Formula & Symmetry & Case & experiment & Method & Remark & Result \\
\hline
Sn1 Sr1 Zn1 & No. 194 & - & - & r2SCAN meta-GGA & - & lowest optical phonon frequency at Γ (imaginary shown as negative) 61.06 cm⁻¹ \\
As1 Ga1 O3 & No. 160 & - & - & DFT-LDA & without LO-TO splitting & highest-frequency Γ mode without LO–TO splitting 765 cm⁻¹ \\
Ga1 P1 & No. 187 & - & Ga1 P1 (F-43m): bulk modulus 89.3 GPa & DFT (PBEsol) & - & compression modulus 85 GPa \\
Cd1 Li1 Rb1 S2 & No. 119 & - & - & r2SCAN meta-GGA & - & average ε_∞ 4.094; mean long-wavelength refractive index 2.023; optical anisotropy Δn (n_e − n_o) -0.152 \\
Mn1 O1 Zr3 & No. 221 & -2% axial strain in the [110] direction & - & CHGNet 0.3.0 (machine-learned potential) & - & lowest optical phonon frequency at Γ (imaginary shown as negative) 76.32 cm⁻¹ \\
CaGeBr4 & C2/m & on the lattice of CaGeCl4 & - & vdW-DF2 & - & lowest optical phonon frequency at Γ (imaginary shown as negative) 39.15 cm⁻¹ \\
CsCl-type PdCu & - & under biaxial strain of -0.5% in the (111) plane & unstrained PdCu (Pm-3m): volume 13.34 Å³/atom (diffraction) & TM & - & mean atomic volume 13.0 Å3/atom \\
Al2 Ga1 In1 N1 Sb3 & No. 38 & - & - & HSE06 hybrid DFT & doubtful & average electron effective mass 0.58 mₑ \\